DFT results

At the PBEsol, Reuss's bound at 300 K level, YB2C2 (P4/mbm) shows a Reuss bulk modulus at 300 K by PBEsol of 155.2 GPa. In experiments on it, the bulk modulus is 116 GPa (polycrystal).
According to PBEsol, Reuss's bound at 300 K, ThFe2B6 (Immm) has a Reuss bulk modulus at 300 K by PBEsol of 253.7 GPa.
According to PBEsol, Reuss's bound at 300 K, GaSn8Ge (P1) has a Reuss bulk modulus at 300 K by PBEsol of 42.7 GPa.
According to PBEsol, Reuss's bound at 300 K, Mo2P3 (P-6m2) has a Reuss bulk modulus at 300 K by PBEsol of 168.8 GPa.
According to PBEsol, Reuss's bound at 300 K, Hf4Zr4N (P-3m1) has a Reuss bulk modulus at 300 K by PBEsol of 117 GPa.
According to PBEsol, Reuss's bound at 300 K, Ru2Be3 (P4/mbm) has a Reuss bulk modulus at 300 K by PBEsol of 214.2 GPa.
At the PBEsol, Reuss's bound at 300 K level, Ni3Ga4Si3 (Im-3m) shows a Reuss bulk modulus at 300 K by PBEsol of 121.1 GPa.
According to PBEsol, Reuss's bound at 300 K, Ac3Po4 (I-43d) has a Reuss bulk modulus at 300 K by PBEsol of 46.2 GPa.
At the PBEsol, Reuss's bound at 300 K level, CsLiBr2 (P4/nmm) shows a Reuss bulk modulus at 300 K by PBEsol of 12.7 GPa.
According to PBEsol, Reuss's bound at 300 K, Tl3BiTe3 (R3c) has a Reuss bulk modulus at 300 K by PBEsol of 25.9 GPa.
According to PBEsol, Reuss's bound at 300 K, CaTi3N4 (R-3m) has a Reuss bulk modulus at 300 K by PBEsol of 229 GPa.
At the PBEsol, Reuss's bound at 300 K level, Th3Bi4 (I-43d) shows a Reuss bulk modulus at 300 K by PBEsol of 75 GPa.
According to PBEsol, Reuss's bound at 300 K, ErCuP2 (Pnma) has a Reuss bulk modulus at 300 K by PBEsol of 108 GPa.
At the PBEsol, Reuss's bound at 300 K level, rock salt neodymium monosulfide shows a Reuss bulk modulus at 300 K by PBEsol of 92.5 GPa.
At the PBEsol, Reuss's bound at 300 K level, U2NiGa6 (Fm-3m) shows a Reuss bulk modulus at 300 K by PBEsol of 106.5 GPa.
According to PBEsol, Reuss's bound at 300 K, VNiP (P-62m) has a Reuss bulk modulus at 300 K by PBEsol of 223.9 GPa.
According to PBEsol, Reuss's bound at 300 K, NiHg3In (R-3m) has a Reuss bulk modulus at 300 K by PBEsol of 68.2 GPa.
At the PBEsol, Reuss's bound at 300 K level, Ba4Sb3 (I-43d) shows a Reuss bulk modulus at 300 K by PBEsol of 28.1 GPa.
According to PBEsol, Reuss's bound at 300 K, copper(III) fluoride (R-3c) has a Reuss bulk modulus at 300 K by PBEsol of 33.1 GPa.
According to PBEsol, Reuss's bound at 300 K, HfNb4SnC4 (R3m) has a Reuss bulk modulus at 300 K by PBEsol of 220 GPa.
At the PBEsol, Reuss's bound at 300 K level, Sr3TbHg3Tl (R-3m) shows a Reuss bulk modulus at 300 K by PBEsol of 38.5 GPa.
At the PBEsol, Reuss's bound at 300 K level, PdAg4Zn4In (P4mm) shows a Reuss bulk modulus at 300 K by PBEsol of 103 GPa.
According to PBEsol, Reuss's bound at 300 K, Zr2BN (R-3m) has a Reuss bulk modulus at 300 K by PBEsol of 202 GPa.
At the PBEsol, Reuss's bound at 300 K level, cubic zirconium monoboride shows a Reuss bulk modulus at 300 K by PBEsol of 165 GPa.